Computed values

crystal, space group, case, theory, remark, result, lab value
Sc3C2I, P-3m1, with the lattice vectors of Y3C2I, PW91, -, electron effective mass 0.76 m0, -
ordered Ge2.5Si0.5N4, F-43m, under uniaxial strain of +3% in the [111] direction, PBEsol, -, strain energy E_s 13.95 meV per atom; axial stress under uniaxial loading (tensile positive) 15.32 GPa, -
ordered Ge0.4375Si0.5625, Pm, -, Tersoff (force field), -, mean atomic volume 21.1 Å³/atom, -
Mn3Pd3AsP2, P-6, -, LDA, -, density of states N(E) averaged over approximately E_F ± 0.2 eV 0.819 states/eV per atom; spin polarization ratio near the Fermi energy -26.36 %; max. atomic spin moment m_s 3.014 μ_B, -
La2Mn3Ir3Ge4, P2/m, +1.5% (001) biaxial strain, r2SCAN, -, density of states N(E) averaged over approximately E_F ± 0.4 eV 0.540 states/eV per atom; spin polarization ratio near the Fermi energy -11.06 %; max. atomic spin moment m_s 3.322 μ_B, -
Mn3AlB, Pm-3m, pressurized to 10 GPa, r2SCAN, -, magnetic moment 1.71 μ_B/atom, -
B2 CoFe, -, -, PBE, -, "density of states N(E) averaged over approximately E_F ± 0.2 eV 0.724 states/eV per atom; mean carrier speed at the Fermi energy 3.818 10⁵ m/s; spin polarization ratio near the Fermi energy -56.62 %; max. atomic spin moment m_s 2.780 μ_B; ħω_p (directional average) 6.385 eV; product of resistivity and electron mean free path, averaged over directions 7.600 10⁻¹⁶ Ω m²", "ordered moment 3 μB (CuZn type, for Fe, ordered state)"
cubic HfO2, Fm-3m, -, PBEsol, -, ρ 10.93 g/cm^3; average nearest-neighbor distance 2.182 Å; a-axis length 5.039 Å; shortest interatomic distance involving Hf 2.182 Å, "density 10.3 g/cm³ (fluorite, high-temperature phase), a = 5.12 Å (fluorite)"
HfS2, -, "sheet, +0.75% biaxial strain in its plane", PBEsol, -, hole conductivity effective mass (directional harmonic mean) 0.242 m0; strain energy E_s 0.830 meV per atom; mean in-plane 2D stress (positive = tensile) 0.723 N/m, -
ordered AlP0.25As0.5Sb0.25, Pmm2, -, PBEsol, -, a-axis length 4.065 Å; lattice parameter b 8.149 Å; unit-cell edge length c 5.723 Å; ρ 3.596 g/cm^3; average nearest-neighbor distance 2.444 Å; minimum first-shell coordination distance d_min of P 2.371 Å, -
BiGaPAs, Pmm2, -, r2SCAN, -, density of states N(E) averaged over approximately E_F ± 0.2 eV 0.239 states/eV per atom; mean carrier speed at the Fermi energy 5.395 10⁵ m/s, -
HfSnO4, Pnc2, -, PBEsol, -, theoretical band gap 3.00 eV, -
cassiterite (tin(IV) oxide), -, +1.5% biaxial (110) strain at constant perpendicular cell length, GLLB-SC, -, theoretical band gap 2.67 eV, unstrained SnO2 (P42/mnm): band gap 3.6 eV (bulk)
ordered BiScSe0.5S1.5Te, -, free-standing 2D crystal, PBE, -, ionization potential (IP) 5.90 eV, -
NbAlN2, P3m1, -, PBE, -, mean atomic volume 12.1 Å³/atom, -
ordered Ge0.25Si0.75, Pmn21, -, GFN1-xTB (tight binding), without LO-TO splitting, highest phonon wavenumber at q = 0 (without LO–TO splitting) 436 1/cm, "Ge0.25Si0.75 (diamond-type random alloy, Fd-3m): highest zone-centre phonon 502 cm⁻¹ (film, 300 K, Raman scattering)"